DFT results

rock-salt NaBr (Fm-3m), Se substituting for Br, 1 in 16
functional: AM05
net μ<sub>spin</sub> per cell: 1 μB
largest atomic spin magnetic moment: 0.757 μB

CuCl (P4<sub>2</sub>/ncm), 2D slab, 1-layer
functional: PBE+D3(BJ)
cleavage energy E<sub>cl</sub>: 0.25 J/m2

Al<sub>4</sub>GeO<sub>8</sub> (C2/m), Zn<sub>Al</sub> (4-fold site), 25% Zn doping
functional: DFT-PBE
net μ<sub>spin</sub> per cell: 0.998 μB
largest atomic spin magnetic moment: 0.335 μB

Ni (Fm-3m), (110) surface, 3.7 Å film
functional: DFT (LDA)
vacuum work function: 4.36 eV
measured: work function = 5.04 eV (fcc, single crystal, (110) face, photoemission)

Li<sub>5</sub>AlO<sub>4</sub> (Pmmn), (010) slab, 9.6 Å thin film
functional: DFT-PBEsol
surface energy: 1.03 J/m2

IrRh<sub>2</sub>Al<sub>3</sub> (P-3m1)
functional: vdW-DF-cx
remark: doubtful: it includes the strain energy of another functional's geometry
formation enthalpy: -1.04 eV per atom

SiGe<sub>2</sub>C<sub>2</sub> (Cm)
functional: DFT-PBE
remark: doubtful: the cell and its end members may not have kept one structure
ΔE<sub>mix</sub> vs. Cm Si<sub>3</sub>C<sub>2</sub> and Cm Ge<sub>3</sub>C<sub>2</sub>: 97.64 meV per atom

gamma-ZnCl<sub>2</sub>, 2D slab, 3 monolayers
functional: HSE06@PBE
ionisation energy: 8.76 eV

In<sub>2</sub>AsSb (P3m1)
functional: PET-MAD-S 1.6 (machine-learned potential)
mean atomic volume: 31.6 Å3/atom

CaSc<sub>2</sub>ZrO<sub>6</sub> (P2<sub>1</sub>/c), (010) slab, 10.3 Å thin film
functional: DFT-PBEsol
surface energy: 0.55 J/m2

PtPdSi<sub>2</sub> (P2<sub>1</sub>/m), (010) slab, 7.1 Å thin film
functional: PET-MAD-S 1.6 (machine-learned potential)
surface energy: 1.51 J/m2

CoNiSi<sub>4</sub> (R-3m), (11-20) slab, 3.7 Å thin film
functional: DFT (LDA)
vacuum work function: 4.92 eV

orthorhombic CoTe<sub>2</sub>, (001) slab, 7.8 Å thin film
functional: DFT-PBE
remark: doubtful
density of states within about 0.2 eV of the Fermi energy: 0.637 states/eV per atom
largest atomic spin magnetic moment: 0.366 μB

TiAl<sub>2</sub> (Cmmm), (100) slab, 5.9 Å thin film
functional: DFT-PBEsol
mean nearest-neighbour distance: 2.739 Å
film thickness t from the outermost nuclear positions: 4.074 Å
smallest interatomic separation: 2.713 Å

InPbTe<sub>2</sub> (R-3m), Sb<sub>In</sub>, 1 out of 7
functional: SevenNet-l3i5 (machine-learned potential)
substitution energy: 0.48 eV

MgZnCl<sub>4</sub>, 2D slab
functional: DFT-PBE
maximum zone-centre vibrational frequency of the computational cell: 340.3 cm⁻¹

LaPd<sub>2</sub>Sb<sub>2</sub> (P4/nmm), (100) slab, 9.2 Å thin film
functional: DFT-r2SCAN
remark: doubtful: it includes the strain energy of another functional's geometry
surface energy: 0.74 J/m2

AgAl<sub>3</sub>, slab cut parallel to the (11-20) plane, approx. thickness 10 Å, Hg instead of the outermost Ag
functional: DFT-r2SCAN
vacuum work function: 4.27 eV

Ti3SiO8 (P-4m2), As substituting for O (next to 2 Ti), 1 in 16
functional: DFT-PBE
calculated widest DOS gap near the Fermi level E<sub>F</sub>: 1.324 eV
calculated HOMO-LUMO energy gap ΔE<sub>HL</sub>: 0.303 eV

TaFe<sub>2</sub> (Fd-3m), neutral Vac<sub>Fe</sub>, periodic cell with 24 atoms
functional: DFT-PBEsol
remark: doubtful
net μ<sub>spin</sub> per cell: 17.03 μB

Sc<sub>5</sub>In<sub>2</sub>N<sub>7</sub> (C2/m), neutral Vac<sub>In</sub>, 28-atom simulation cell, with respect to the elemental phases
functional: DFT-PBEsol
formation enthalpy: 4.79 eV

Cs<sub>2</sub>Pt<sub>3</sub>S<sub>4</sub> (Fmmm)
functional: DFT-PBEsol
unit-cell parameter a: 6.417 Å
cell parameter along the b axis: 10.91 Å
lattice constant c: 13.58 Å
density ρ: 6.843 g/cm³
mean nearest-neighbour distance: 2.639 Å
average distance between Pt and its 4 nearest neighbours: 2.345 Å
measured: a = 6.39, b = 10.86, c = 13.6 Å (diffraction, on the paper's own axes)

TaSiC2 (P3m1), (11-20) surface, 8.0 Å film
functional: DFT-PBE
density of states within about 0.2 eV of the Fermi energy: 0.251 states/eV per atom

AlGa<sub>7</sub>P<sub>7</sub>Sb (Cm)
functional: DFT-PBE
effective mass of electrons: 0.14 m_0

PdSe2 (Pa-3), As substituting for Se, 1 in 16
functional: DFT-r2SCAN
remark: doubtful: it includes the strain energy of another functional's geometry
substitution energy: -0.30 eV

SrAl<sub>4</sub>O<sub>7</sub> (C2/c), neutral O<sub>i</sub>, 24-atom simulation cell, with respect to the elemental phases
functional: DFT-PBEsol
formation enthalpy: 1.01 eV

TiAu<sub>2</sub> (I4/mmm), (001) slab, 16.9 Å thin film
functional: AM05
remark: doubtful: it includes the strain energy of another functional's geometry
surface energy: 2.10 J/m2

InGaAlSb3 (Imm2), (100) surface, 4.4 Å film
functional: DFT-PBEsol
calculated lowest direct band-gap energy E<sub>dir</sub>: 0.908 eV

CsKBr<sub>2</sub> (R-3m)
functional: DFT-PBE
mean atomic volume: 43.8 Å3/atom

Zr2TiSi3O12 (P2)
functional: DFT-PBEsol
density ρ: 2.937 g/cm³
mean nearest-neighbour distance: 1.690 Å
unit-cell parameter a: 5.561 Å
cell parameter along the b axis: 5.742 Å
lattice constant c: 9.088 Å
angle between the a and c axes of the conventional cell: 99.35 °

Bh-ordered CoPt, (11-20) slab, 8.0 Å thin film
functional: MEAM (force field)
surface energy: 2.31 J/m2

NiB (Cmcm), (001) slab, 4.5 Å thin film
functional: DFT-PBEsol
vacuum work function: 5.33 eV